Task: estimate the LDA result for PbZnTe<sub>2</sub> [No. 160] (-1% biaxial strain in the (0001) plane).
Answer: volume 32.5 Å³ per atom

Q: What does MACE-MPA-0 (machine-learned potential) give for defect chalcopyrite MnGa<sub>2</sub>Se<sub>4</sub> (+1% uniaxial strain along [001])?
A: The volume is 25.8 Å³ per atom.
In the lab, unstrained MnGa2Se4 (I-4) shows a volume of 24.76 Å³/atom (diffraction).

Q: What does r²SCAN give for Ba<sub>2</sub>PbSi<sub>2</sub>O<sub>7</sub> [No. 139] (at 10 GPa)?
A: The volume is 11.6 Å³ per atom.

Task: estimate the rVV10 result for CCl<sub>3</sub>F<sub>3</sub>Ge [No. 12].
Answer: volume 21.1 Å³ per atom